Calculated properties

* RbOs<sub>2</sub>O<sub>8</sub>Br [P6<sub>3</sub>/mmc]: r2SCAN+rVV10 calculated E<sub>gap</sub> 1.84 eV
* La<sub>2</sub>Ru<sub>4</sub>BP<sub>3</sub> [P4mm]: DFT (r2SCAN) volume per atom 17.2 Å³/atom
* Tl<sub>4</sub>AgTe<sub>2</sub>I [I4/mcm]: r2SCAN+rVV10 calculated E<sub>g</sub>^dir 0.12 eV
* Sr<sub>4</sub>Al<sub>6</sub>O<sub>11</sub>Te [Cm]: DFT (r2SCAN) net spin moment 0.00 μ_B/atom
* CsMgBr3 [Pm-3m]: DFT (r2SCAN) D<sub>calc</sub> 4.21 g cm⁻³, decomposition energy (negative if stable) 38 meV per atom, atomisation energy per atom 3.14 eV/atom
* Ta<sub>6</sub>Cu<sub>4</sub>Ga<sub>3</sub> [Pnma], pair: Cu Ga: PET-MAD, in a cluster expansion on structures that the potential relaxed and DFT didn't (remark: not scaled to DFT) chemical ordering energy from a cluster expansion fitted to a machine-learning potential and rescaled to DFT 20 meV per atom
* CaMgBr4 [R-3m]: r2SCAN+rVV10 net spin moment 0.00 μ_B/atom
* HfHF<sub>3</sub> [R-3m]: DFT (r2SCAN) heat of formation -2.94 eV/atom
* Cs<sub>2</sub>KBiBr<sub>6</sub> [P2<sub>1</sub>/c]: hybrid DFT (HSE06) calculated E<sub>gap</sub> 4.32 eV
* NbBi<sub>4</sub> [P4/mcc]: DFT (PBE) D<sub>calc</sub> 9.85 g cm⁻³, decomposition energy (negative if stable) -17 meV per atom, atomisation energy per atom 3.44 eV/atom, DOS at the Fermi level 0.45 per eV per atom
* NaCaTaS<sub>4</sub> [Pnma]: an independent-particle absorption spectrum (r2SCAN+rVV10, shifted to HSE06's gap) Δn at 589 nm 0.115, RI at 589 nm 2.26, calculated absorption onset offset E<sub>onset</sub> − E<sub>g</sub> 0.02 eV
* Na<sub>2</sub>MgTiS<sub>4</sub> [P2]: DFT (r2SCAN) net spin moment 0.00 μ_B/atom
* ThSb<sub>2</sub> (thorium diantimonide) [I4/mmm]: phonons alone in r2SCAN, at 300 K electronic mean free path ℓ at room temperature calculated with r²SCAN 10.5 nm
* RaTeI [P4bm], gap: HSE06, wavelength: 589, thickness: 500: r2SCAN with spin-orbit coupling, by independent particles and with the shift to HSE06's gap (remark: rough) linear absorption coefficient at a wavelength of 589 nm including spin-orbit effects 34.12 per μm
* dolomite-type CaSn(BO<sub>3</sub>)<sub>2</sub>: r2SCAN, of the electrons alone, at long wavelengths refractive index 1.758, birefringence 0.121; vs experiment: refractive index = 1.66 (at 589 nm, along c, mineral optical data), size of the birefringence = 0.118 (nordenskioldine)
* AgAlI<sub>4</sub> [Cmcm]: r2SCAN+rVV10 heat of formation -0.58 eV/atom